First-principles data

Calculations on PdPt₂NiSiGe (P3m1, No. 156) (superlattice with 4/4 periodicity) with DFT-r2SCAN yield a cell volume per atom of 14.7 Å3/atom.

With PBEsol+DMFT, we obtain for Ta₂WFe (P4/mmm, No. 123) a long-time d-shell moment in the paramagnet (maximum over sites) of 0.490 μ_B, a maximum instantaneous local moment of a d shell of 1.788 μ_B and a quasiparticle mass enhancement factor m*/mb of 1.328.

With PBEsol+D3, we obtain for rock-salt CdO an electronic DOS in a window of about ±0.4 eV centered on the Fermi energy of 0.285 states/eV per atom.

With DD-RSH-CAM, we obtain for ZrSnSi₂O₈ (P2/c, No. 13) (superlattice with 2/2 periodicity) an optical absorption threshold at 10 per micron of 6.652 eV, a R(589 nm) of 9.241 %, a refractive index n (λ = 589 nm) of 1.873, an optical extinction coefficient at a wavelength of 589 nm of 0.000, a refractive index n (λ = 193 nm) of 2.209 and an optical extinction coefficient at a wavelength of 193 nm of 0.096.

Calculations on a nanosheet of SnZnS₂ (2L, θ = 180°, S atop S) with DFT-r2SCAN yield an electronic DOS in a window of about ±0.2 eV centered on the Fermi energy of 0.204 states/eV per atom.

Calculations on CoRuNiAl (P4/nmm, No. 129) (superlattice with 1/1 periodicity) with TM yield an electronic DOS in a window of about ±0.4 eV centered on the Fermi energy of 0.920 states/eV per atom, a DOS spin polarization near EF of -7.65 % and a highest spin magnetic moment among all atomic sites of 1.205 μ_B.

Calculations on SnPbSb₂O₄ICl (Cm, No. 8) (superlattice with 2/2 periodicity) with DFT-r2SCAN yield a ΔHf of -1.29 eV atom⁻¹.

Calculations on CsKCAs₂ (C2/m, No. 12) (superlattice with 4/4 periodicity) with r²SCAN+D3(BJ) yield a calculated band gap of 1.54 eV.

Experimentally, MoAs2 (C2) has a volume of 16.77 Å³/atom (diffraction). Calculations on MoAs₂ (Cmc2₁, No. 36) with PET-OMAD-S (machine-learned potential) yield a cell volume per atom of 16.7 Å3/atom.

With PET-OMat-S (machine-learned potential), we obtain for CoPdB2 (Pmc21) (1 + 1 superlattice) a Debye temperature (elastic) of 488.1 K.

Calculations on AlGaSnBi₂ (P4/nmm, No. 129) (superlattice with 1/1 periodicity) with DFT-r2SCAN (remark: doubtful: this method may have relaxed the cell to another structure than the given one) yield a R(589 nm) of 60.18 %, a refractive index n (λ = 589 nm) of 3.396, an optical extinction coefficient at a wavelength of 589 nm of 3.845, a refractive index n (λ = 193 nm) of 0.437 and an optical extinction coefficient at a wavelength of 193 nm of 2.087.

Calculations on HfZrC2 (P63/mmc) with vdW-DF yield an electronic DOS in a window of about ±0.4 eV centered on the Fermi energy of 0.180 states/eV per atom.

Calculations on HfZrTiAlN (Amm2, No. 38) (superlattice with 1/1 periodicity) with PET-OMat-S (machine-learned potential) yield a Debye temperature (elastic) of 444.6 K.

Calculations on HfBiSb (P4/nmm) (1 + 1 superlattice) with DFT-PBEsol yield a C44 of 22.24 GPa, a highest Γ-point phonon frequency of the simulation cell of 161.1 cm-1, a Poisson's ratio (Hill) of 0.334, a longitudinal acoustic velocity (polycrystalline average) of 3.414 km/s, a S-wave velocity of the polycrystalline material of 1.705 km/s and a Debye temperature (elastic) of 194.1 K.

Calculations on BaCaSi4 (P6/mmm) (1 + 1 superlattice) with PET-OMAD-S (machine-learned potential) yield a cell volume per atom of 22.0 Å3/atom.

Calculations on CuSF (C2/m, No. 12) with r²SCAN+D3(BJ) yield an electronic DOS in a window of about ±0.4 eV centered on the Fermi energy of 0.495 states/eV per atom.

With DFT-HSE06, we obtain for a nanosheet of SnGeTe₂ (2L, θ = 180°, Sn atop Ge) a calculated band gap of 0.00 eV.

Calculations on HfSnPb (Amm2) (1 + 1 superlattice) with PET-MAD-S 1.6 (machine-learned potential) yield a shear modulus (VRH average) of 24.88 GPa, an E_VRH of 67.52 GPa, a highest Γ-point phonon frequency of the simulation cell of 147.0 cm-1, a Poisson's ratio (Hill) of 0.357, a longitudinal acoustic velocity (polycrystalline average) of 3.093 km/s and a S-wave velocity of the polycrystalline material of 1.458 km/s.

Calculations on Re₂AlGaSi₂ (P4mm, No. 99) (superlattice with 1/1 periodicity) with DFT-PBEsol yield a ΔHf of -0.44 eV atom⁻¹.

With SOGGA, we obtain for Hf₄Au₂AlIn (P4/mmm, No. 123) (superlattice with 1/1 periodicity) a ΔHf of -0.40 eV atom⁻¹.

Calculations on Sc₄Au₂ZnAl (R-3m, No. 166) with DFT-HSE06 yield a ΔHf of -0.64 eV atom⁻¹.

With DFT-HSE06, we obtain for Cu₃FeSe₂S₂ (P-42m, No. 111) (superlattice with 2/2 periodicity) a cell volume per atom of 20.9 Å3/atom.

Calculations on Pt2CuAl3 (Cmmm) with PET-OMat-S (machine-learned potential) yield an incompressibility of 157 GPa.

Calculations on BeCu₂SiSe₂S₂ (Pm, No. 6) (superlattice with 2/2 periodicity) with AM05 (remark: doubtful: it includes the strain energy of another functional's geometry) yield a ΔHf of -0.41 eV atom⁻¹.

Calculations on Pt3Au (Pm-3m) with DFT-r2SCAN yield a cell volume per atom of 15.8 Å3/atom.

With DFT-HSE06, we obtain for AgCdInS₃ (Cm, No. 8) a cell volume per atom of 25.1 Å3/atom.

Calculations on Ti₄ZnGaN₂ (P-3m1, No. 164) (superlattice with 2/2 periodicity) with DFT-PBEsol yield an electronic DOS in a window of about ±0.4 eV centered on the Fermi energy of 0.470 states/eV per atom.

Calculations on U2SbAsSe2 (P-4m2) (1 + 1 superlattice) with DFT-PBEsol yield an electronic DOS in a window of about ±0.4 eV centered on the Fermi energy of 1.828 states/eV per atom, a DOS spin polarization near EF of 81.10 % and a highest spin magnetic moment among all atomic sites of 2.121 μ_B.

Calculations on Zr2CoNiGe2 (P21/c) (2 + 2 superlattice) with DFT-HSE06 yield a cell volume per atom of 15.3 Å3/atom.

With Stillinger-Weber (force field), we obtain for ZnHg₂TeSe₂ (Cmc2₁, No. 36) a cell volume per atom of 28.1 Å3/atom.

Calculations on SbInO₃ (R3c, No. 161) with MACE-MPA-0 (machine-learned potential) yield a ΔHf of -1.54 eV atom⁻¹.

Calculations on MgPd₃Cu₂ (P-3m1, No. 164) with SevenNet-l3i5 (machine-learned potential) yield a cell volume per atom of 14.4 Å3/atom.